Simulation summary

When Nb4Ir3P8 in P-4m2 is calculated with PET-OMat-S (machine-learned potential), the mean atomic volume is 16 Å³/atom.

We ran rSCAN on SnReSe4 in No. 10 and found that its mean density of states in a window of roughly ±0.2 eV centred on EF is 0.413 states/eV per atom, its spin polarisation in the vicinity of the Fermi level is 17.72 % and its maximum site-projected spin moment is 1.459 μ_B.

We ran revTPSS on SrAl2TiO6 in Imm2 (-3% biaxial strain in the (010) plane) and found that its calculated energy band gap is 2.3 eV.

We ran GFN1-xTB (tight binding) on Si2CN4 in Aea2 (+2.4% biaxial strain in the (001) plane, other dimensions held) and found that its energy relative to the unstrained structure is 19.10 meV per atom and its average in-plane normal stress (+ tensile, − compressive) is 8.506 GPa.

We ran DFT-PBEsol on ordered CdSe0.8Te0.2 in No. 119 and found that its calculated min. direct gap is 0.364 eV. Experimentally, CdSe0.8Te0.2 (alloy, P63mc) has a band gap of 1.56 eV (film, optical absorption).

When Cd2SSe in P-4m2 (+2.4% shear strain between [100] and [001]) is calculated with MACE-MPA-0 (machine-learned potential), the energy relative to the unstrained structure is 1.051 meV per atom and the shear stress τ is 0.499 GPa.

When PtNi3TiSi in No. 156 is calculated with vdW-DF2, the mean density of states in a window of roughly ±0.4 eV centred on EF is 0.717 states/eV per atom.

We ran DFT (LDA) on In2GaAlP4 in R3m (at 1 GPa) and found that its mean atomic volume is 22 Å³/atom.

When ordered Co3Ge0.5Si0.5 in No. 123 is calculated with PET-OMat-S (machine-learned potential), the K0 is 167 GPa.

We ran DFT-PBEsol on In2NAs in No. 160 and found that its mean density of states in a window of roughly ±0.2 eV centred on EF is 0.160 states/eV per atom.

When Sn2GeSi in P3m1 is calculated with DFT (LDA), the K0 is 61 GPa.

We ran PET-OMat-S (machine-learned potential) on NaSb3O9 in No. 191 (under biaxial strain of +2% in the (0001) plane, other dimensions fixed) and found that its energy relative to the unstrained structure is 12.21 meV per atom and its average in-plane normal stress (+ tensile, − compressive) is 6.276 GPa.

We ran MACE-MPA-0 (machine-learned potential) on RbLaPb2O6 in No. 123 and found that its ΔEf is -1.7 eV atom⁻¹.

When Li2BiNbO6 in No. 146 ([0001] axis strained uniaxially by +1.5%) is calculated with HSE06@PBE, the calculated min. direct gap is 3.204 eV.

We ran DFT-PBEsol on TaNbO5 in No. 10 (at p = 20 GPa) and found that its conduction-band effective mass is 0.96 m_e.

We ran PBE+U on Sb2Ti2V2O11 in No. 12 and found that its mean atomic volume is 12 Å³/atom.

We ran DFT (LDA) on PbZnO2 in No. 51 (lattice parameters set to SnZnO2 values) and found that its calculated min. direct gap is 0.540 eV.

We ran PBE+D3(BJ) on Ge2S2TeSe in P3m1 and found that its ρ_calc is 5.319 g/cm3, its mean NN distance is 2.547 Å, its unit-cell edge length a is 3.493 Å, its lattice constant c is 24.57 Å and its average of the 6 shortest interatomic distances from the Ge site is 2.600 Å.

When Rb4NCl in No. 12 (-3.6% (001) biaxial strain) is calculated with DFT (LDA) (remark: doubtful: it relaxed to a cell whose proportions differ from the given one's by over 8%), the mean atomic volume is 38 Å³/atom.

We ran DFT-r2SCAN on Fe3GaP in Pm-3m and found that its magnetization M is 1.2 Bohr magnetons per atom.

When Sn3SiO8 in Pmmm is calculated with MACE-MPA-0 (machine-learned potential), the ΔEf is -1.9 eV atom⁻¹.

When Fe4Ni in C2/m is calculated with DFT-r2SCAN (remark: doubtful: it includes the strain energy of another functional's geometry), the ΔEf is 0.0 eV atom⁻¹.

We ran DFT (LDA) on MgZn2O3 in No. 8 and found that its calculated energy band gap is 1.6 eV. Experimentally, MgZn2O3 (alloy, P63mc) has a band gap of 3.99 eV (film, optical transmission).

We ran GFN1-xTB (tight binding) on ordered Si0.5Ge0.5 in No. 44 ([100] axis strained uniaxially by -0.8%) and found that its mean atomic volume is 23 Å³/atom.